{"formula": "rutile FeF2", "xc": "r2SCAN", "E_f [eV atom⁻¹]": -2.37, "experiment": "formation enthalpy = -712 kJ/mol (298 K, thermochemical tables)"}
{"formula": "beryllium-doped BP with a dopant concentration of 10^18.5 cm⁻³, annealed at 600 °C after growth at 1000 °C, an anion share of 0 and a hydrogen partial pressure of 10^−1 bar", "xc": "VASP (PBEsol)", "base-10 logarithm of the hole concentration per cm³": 18.28, "supersaturation expressed as a chemical potential difference [eV]": -0.334}
{"formula": "LuRhIn", "sg": "#62", "case": "(210) surface", "xc": "PET-MAD", "machine learning force field (MLFF) energy of nondissociative CH4 adsorption at MLFF-relaxed geometries [eV]": -0.27, "dissociative adsorption energy of CH4 with fragments on neighboring sites, relaxed and evaluated with a machine-learned potential [eV]": 0.09}
{"formula": "BaLu3Ir4", "sg": "P4/mmm", "xc": "r2SCAN", "density [g/cc]": 14.76, "energy of cohesion [eV atom⁻¹]": 6.13, "DOS at EF [per eV per atom]": 0.299}
{"formula": "Cu2ZnCl4", "sg": "Fd-3m", "xc": "r2SCAN", "E_f [eV atom⁻¹]": -0.83}
{"formula": "LaHfIr2", "sg": "#63", "case": "no spin", "xc": "r²SCAN+rVV10", "E_f [eV atom⁻¹]": -0.84}
{"formula": "Li2BaO2", "sg": "Pnma", "case": "O vacancy", "xc": "the study of a defect in DD-RSH-CAM (on r²SCAN's structures)", "anion vacancy donor level below the conduction band minimum (DD-RSH-CAM) [eV]": 1.39, "DD-RSH-CAM depth of the defect's deepest level from the nearer band edge [eV]": 2.58}
{"formula": "CuTa2PS2", "sg": "#186", "xc": "LDA", "density [g/cc]": 9.39, "DOS at EF [per eV per atom]": 0.14}